HSE03 predicts that a Hg_Zn center in Zr3Pt2PdZn3 (P31m) (1/9 substitution) has a density of states within about 0.4 eV of the Fermi level of 0.536 states/eV per atom.

DFT (PBEsol) gives Si substituting for Ni in LaNiO3 (R-3c) (1 in 8) a density of states within about 0.4 eV of the Fermi level of 0.320 states/eV per atom, a net spin moment of the cell of 1.937 μB and a largest spin moment on one atom of 0.601 μB.

When undoped Ge0.8Si0.2 (diamond, random alloy, Fd-3m) is measured, the band gap is 0.85 eV (300 K). hybrid DFT (HSE06) predicts that a Ge_Si (q = 0) center in ordered Ge0.8Si0.2 (I4_1/amd) (50-atom host supercell) has a theoretical widest gap near the Fermi level of 0.932 eV and a theoretical gap between filled and empty levels of 0.932 eV.

r2SCAN+SOC predicts that Ta2WMo2Si3 (C2/c) has a density of states within about 0.4 eV of the Fermi level of 0.464 states/eV per atom.

rMS-RPBEl predicts that Cd substituting for Ag in BaAgBi (P4/nmm) (1 in 8) has a theoretical gap between filled and empty levels of 0.000 eV.

DFT (r2SCAN) gives a neutral Ni vacancy (next to 4 Au, 4 In and 3 Ni) in Ni2AuIn2 (P3m1) (30-atom cell) a density of states within about 0.4 eV of the Fermi level of 0.550 states/eV per atom.

hybrid DFT (HSE06) gives a V_F (q = 0) center in AuAgF6 (P312) (24-atom host supercell) a theoretical widest gap near the Fermi level of 1.413 eV, a theoretical gap between filled and empty levels of 1.413 eV, a net spin moment of the cell of 1 μB and a largest spin moment on one atom of 0.547 μB.

r2SCAN+D3(BJ) gives a (010)-oriented surface of Li3OsO4 (C2/m) (5.8 Å slab) (remark: not the ground state; doubtful: it includes the strain energy of another functional's geometry) a surface energy of 1.50 J/m2.

As measured, PbSe (Fm-3m) has a volume of 28.71 Å³/atom (diffraction). r2SCAN+SOC gives rock-salt PbSe (Fm-3m) a volume of 29.3 Å³/atom.

r2SCAN+SOC gives Au2AgZn (P4/mmm) a volume of 16.4 Å³/atom.

hybrid DFT (HSE06) predicts that a (110)-oriented surface of Ba2PoMnO6 (Fm-3m) (8.7 Å slab) (remark: not the ground state) has a net magnetic moment of 0.30 μB/atom.

hybrid DFT (HSE06) predicts that a (11-20)-oriented surface of SrAuP (P6_3/mmc) (6.5 Å slab) has a theoretical band gap of 0.59 eV.

r2SCAN+D3(BJ) predicts that a 2D form of Bi2Te3-type In2Te3 (3 monolayers) has a work function of 5.50 eV.

DFT (PBEsol) gives the (010) surface of Tl2HfSe3 (P21/m) (7.9 Å film) an ionization energy of 5.38 eV.

HISS predicts that a C_P center in KPbP (P6_3mc) (12.5% C-doped) has a theoretical widest gap near the Fermi level of 0.631 eV, a theoretical gap between filled and empty levels of 0.631 eV, a net spin moment of the cell of 1 μB and a largest spin moment on one atom of 0.598 μB.

DFT (PBEsol) gives a (110)-oriented surface of TaPt (P4/nmm) (9.4 Å slab) a work function of 4.77 eV.